First-principles data

| compound | space group | system | theory | remark | result | observed |
|---|---|---|---|---|---|---|
| ZrSiC<sub>2</sub>(11-20) slab | R3m | thickness t = 6.6 Å | optB88-vdW | doubtful: it includes the strain energy of another functional's geometry | surface formation energy 1.7 J/m^2 | - |
| Cd3In | Immm | (010) surface, 5.5 Å film | PBEsol | - | electron work function 4.1 eV | - |
| Sb2SeTe2 | R3m | sheet, 1 layer | r²SCAN+rVV10 | doubtful | conduction band minimum below the vacuum level 4.7 eV | - |
| ordered Ge<sub>0.5</sub>Si<sub>0.5</sub>O<sub>2</sub>(0 1 0) slab | Cc | thickness t = 4.4 Å | PBE | - | mean nearest-neighbour distance 1.659 Å; film thickness (nucleus to nucleus) 2.527 Å; smallest interatomic separation 1.624 Å | - |
| perovskite CaRuO<sub>3</sub>(1 0 0) slab | - | thickness t = 11.1 Å | MACE-MPA-0 (machine-learned potential) | - | surface formation energy 1.2 J/m^2 | - |
| MgF<sub>2</sub> | - | film with its surfaces parallel to the (100) planes, ~9 Å thick, outermost F replaced by H | PBE | - | distance between the outermost atomic planes 9.049 Å; distance from a substituted site to the nearest host atom in the film 1.899 Å | - |
| Fe | Fm-3m | (001) surface, 13.6 Å film | LDA | doubtful | surface formation energy 4.2 J/m^2 | Fe (Im-3m): mean surface energy = 1.95 J/m² |
| D023 ZrAl<sub>3</sub> | - | - | MS2 | - | D(E) averaged from about 0.2 eV below to about 0.2 eV above E<sub>F</sub> 0.265 states/eV per atom | - |
| CsCu<sub>4</sub>As<sub>3</sub> | P4/mmm | Si on the As site (SiAs) (8-fold site), 1-in-12 replacement | PBE | - | a-axis length 4.112 Å; lattice parameter c 10.09 Å; mean distance between the dopant and its 8 nearest neighbours 2.423 Å; relative change in volume per atom -0.706 % | - |
| rutile TiO<sub>2</sub>(1 1 0) slab | P4<sub>2</sub>/mnm | thickness t = 9.6 Å | r²SCAN+rVV10 | - | VBM depth below vacuum 7.7 eV | ionisation energy = 8.2 eV ((110) face) |
| NbWS<sub>4</sub> | P-6m2 | Cl on the S site (ClS) (next to 3 Nb), dopant: Cl, 25% | PBE+D3(BJ) | - | a-axis length 3.195 Å; lattice parameter c 12.27 Å; mean distance between the dopant and its 3 nearest neighbours 2.506 Å; relative change in volume per atom 0.511 % | - |
| In<sub>5</sub>P<sub>2</sub>AsSb<sub>2</sub> | P1 | neutral vacant Sb site (VSb) (site 1 of 2), 30-atom host supercell, chemical potentials taken from the elemental phases | PBE+D3 | doubtful: it includes the strain energy of another functional's geometry | E<sub>f</sub> 1.8 eV | - |
| wurtzite ZnS | P6<sub>3</sub>mc | neutral vacant S site (VS), 36-atom supercell, Zn-rich conditions | SevenNet-0 (machine-learned potential) | - | E<sub>f</sub> 2.4 eV | - |
| α-CuInSe<sub>2</sub>(1 1 0) slab | - | thickness t = 8.2 Å | PBE | - | VBM depth below vacuum 4.8 eV | CuInSe2 (I-42d): ionisation energy = 5.65 eV (single crystal, (011) face, photoelectron spectroscopy) |
| ordered In<sub>0.5</sub>Ga<sub>0.5</sub>N | C2/m | - | r²SCAN+D3(BJ) | - | incompressibility 215 GPa | - |
| KCl(1 1 0) slab | - | thickness t = 8.8 Å | rSCAN | doubtful: it includes the strain energy of another functional's geometry | surface formation energy 0.3 J/m^2 | KCl (Fm-3m): mean surface energy = 0.11 J/m² (298 K) |
| ordered ZnSe<sub>0.5</sub>Te<sub>0.5</sub> | P-4m2 | - | Stillinger-Weber (force field) | - | volume per atom 26 Å^3/atom | - |
| PdNiSi<sub>2</sub>(0 1 0) slab | Pmc2<sub>1</sub> | thickness t = 17.5 Å | PBEsol | - | surface formation energy 2.1 J/m^2 | - |
| TlBiTe<sub>2</sub>(10-10) slab | R-3m | thickness t = 4.0 Å | SevenNet-0 (machine-learned potential) | - | surface formation energy 0.2 J/m^2 | - |
| ZnSnN<sub>2</sub> | P-6m2 | neutral H interstitial (H<sub>i</sub>), supercell size: 32 atoms | PBEsol | - | largest displacement of a host atom 0.682 Å | - |
| zinc-blende CdO | - | - | r²SCAN+D4 | doubtful: the gap is so narrow that the bands may be crossed or inverted | calculated min. direct gap 0.045 eV | CdO (Fm-3m): smallest direct gap = 2.2 eV |
| rock-salt RbCl | Fm-3m | - | PBEsol | - | volume per atom 35 Å^3/atom | volume = 35.63 Å³/atom (diffraction) |
| AuCuSn<sub>2</sub>(11-20) slab | P-3m1 | thickness t = 8.6 Å | LDA | - | D(E) averaged from about 0.2 eV below to about 0.2 eV above E<sub>F</sub> 0.436 states/eV per atom | - |
| In2AlP2As | Imm2 | (100) surface, 4.2 Å film | PBE | - | conduction band minimum below the vacuum level 3.6 eV | - |